[HSE06 hybrid DFT] BaBi2F8 (C2/m): calculated E_g (direct) = 5.79 eV, density ρ = 6.95 g/cc, ΔE vs. competing phases = 4 meV/atom
[HSEsol] NaAcS2 (I41/amd): calculated E_g (direct) = 3.58 eV, density ρ = 4.82 g/cc, ΔE vs. competing phases = -12 meV/atom
[r2SCAN+U+rVV10] FeOCl (Pmmn): calculated E_g (direct) = 2.16 eV
[HSE06 hybrid DFT] CrO2·H2O (P1): calculated E_g (direct) = 2.48 eV
[r2SCAN+rVV10] Na2CdSe2 (P-3m1): calculated E_g (direct) = 1.05 eV
[HSE06 hybrid DFT] LiAuO2 (C2/m): calculated E_g (direct) = 3.40 eV
[HSE06 hybrid DFT] beta-V2O5: calculated E_g (direct) = 3.22 eV; vs measured: V2O5 (Pmmn): smallest direct gap = 2.3 eV (powder, diffuse reflectance)
[HSE06 hybrid DFT] Zn4TlAs3 (P4/mmm): calculated E_g (direct) = 0.81 eV